First-principles data

GeSi2O6 in C2, +1% uniaxial strain along [100]; rigid-ion Morse (force field); lowest optical phonon at the zone centre (negative if imaginary) 130.3 cm⁻¹
ordered Ge0.25Si0.75 in #31, (001) biaxial strain, ε = -1.5%; PBEsol; lattice constant a 3.823 Å; lattice constant b 7.650 Å; lattice constant c 5.542 Å; density 3.215 g/cm³; mean distance to the nearest neighbour 2.347 Å; shortest distance from Ge to its first shell of neighbours 2.376 Å
MoPdGe (molybdenum palladium germanide) in #129; LDA; density of states within about 0.2 eV of the Fermi level 0.645 states/eV per atom
carbon, two-dimensional structure, in-plane εxx = εyy = +2.4%; CHGNet 0.3.0 (machine-learned potential) (remark: without LO-TO splitting); highest zone-center phonon frequency 1124 cm-1
CoPtO2 delafossite; PBEsol (remark: doubtful); mean Fermi velocity 6.513 10⁵ m/s
GeSiCSn in #160, (10-10) biaxial strain, ε = +2.4%; PBE; density of states within about 0.2 eV of the Fermi level 0.265 states/eV per atom; energy relative to the unstrained cell 10.58 meV/atom; mean in-plane stress, positive in tension 3.527 GPa
ordered Sn0.5Si0.5O2 in #65, (001) biaxial strain, ε = -0.5%; PBEsol; lowest optical phonon at the zone centre (negative if imaginary) 131.1 cm⁻¹
Ga3InSe2S2 in #156, under 2 GPa; PBE+D3(BJ); lattice constant a 3.709 Å; lattice constant c 15.44 Å; density 4.928 g/cm³; mean distance to the nearest neighbour 2.443 Å; shortest distance from Se to its first shell of neighbours 2.454 Å; longest distance from Se to its first shell of neighbours 2.456 Å
GaNbC2 (gallium niobium carbide) in #186, (11-20) biaxial strain, ε = +1.5%; PBEsol (remark: without LO-TO splitting); highest zone-center phonon frequency 774 cm-1
Ba2ZrTiO6 (barium zirconium titanium oxide) in #99, under biaxial strain of +3% in the (001) plane, other dimensions fixed; PBEsol (remark: without LO-TO splitting); highest zone-center phonon frequency 663 cm-1
LiLaCdSb2 in Pmmm; AM05; volume 26 Å³/atom
HfTiSi2N4O2 in P1; SevenNet-l3i5+D3(BJ) (machine-learned potential); formation energy -1.8 eV/atom
chalcopyrite lithium indium ditelluride in #122; PBEsol; shear modulus (Hill average) 10.45 GPa; Young's modulus (Hill average) 27.73 GPa; elastic constant C11 33.72 GPa; elastic constant C12 19.65 GPa; elastic constant C13 23.86 GPa
Ga2InP2As in #44; PBEsol; formation energy -0.3 eV/atom
LiInCl4 (lithium indium chloride) in #166; PET-OMat-S+D3(BJ) (machine-learned potential); volume 22 Å³/atom
LuBiGa2O6 (lutetium bismuth gallium oxide) in #164; r2SCAN+rVV10; mean electron effective mass 0.40 m_e
TiVO4 (titanium vanadium oxide) in #30, -1% uniaxial strain parallel to [001]; r2SCAN; volume 10 Å³/atom
HfN in P63/mmc, +3% biaxial strain in the (0001) plane; TPSS (remark: doubtful: the k-mesh, or the interpolation on it, may be too coarse); density of states within about 0.2 eV of the Fermi level 0.242 states/eV per atom; mean Fermi velocity 5.236 10⁵ m/s
R8 Si in R-3; PBEsol (remark: doubtful); elastic Debye temperature 608.9 K; vs experiment: Si (Fd-3m): Debye temperature = 640 K
AlGa3P3Sb in #156, (10-10) biaxial strain, ε = +1.5%; PET-OMAD-S+D3(BJ) (machine-learned potential); volume 22 Å³/atom
La-Pb compound La3Pb in #221; PBEsol; bulk modulus 46 GPa
La2CuZrS6 in Fm-3m; PBEsol; volume 21 Å³/atom
Zr2TlC in P63/mmc, +1.5% biaxial strain in the (11-20) plane; PBEsol; volume 18 Å³/atom
RuRhCo8 in P3m1, +1% uniaxial strain along [11-20]; MACE-MPA-0 (machine-learned potential); volume 12 Å³/atom
Pt2Al3 in P-3m1; MEAM (force field); volume 16 Å³/atom
InGaN2 in P3m1, -1.5% uniaxial strain along [11-20]; PBEsol+D3(BJ); volume 13 Å³/atom
calcium magnesium silicide in #62, +1.6% uniaxial strain parallel to [001]; HSE06 (remark: doubtful: the step to a band edge, which was taken from another method's bands, may not hold here); theoretical band gap 0.3 eV; vs experiment: unstrained CaMgSi (Pnma): band gap = 0.26 eV (photoemission)
Au-Cu-Sn compound AuCuSn2 in #156, -2% uniaxial strain parallel to [0001]; r2SCAN (remark: doubtful); energy relative to the unstrained cell 4.277 meV/atom
GaAl2B3N6 in P3m1, at 4 GPa; rev-vdW-DF2; density of states within about 0.4 eV of the Fermi level 0.040 states/eV per atom
Cd2Bi2Te5 (cadmium bismuth telluride) in #164; rSCAN (remark: doubtful); density of states within about 0.2 eV of the Fermi level 0.063 states/eV per atom
Ge3Si2C in #119; PBE; bulk modulus 90 GPa
HfTa2NbN4 (hafnium tantalum niobium nitride) in #156, P3m1-ordered, unlike-pair fraction 10%; PBEsol; volume 11 Å³/atom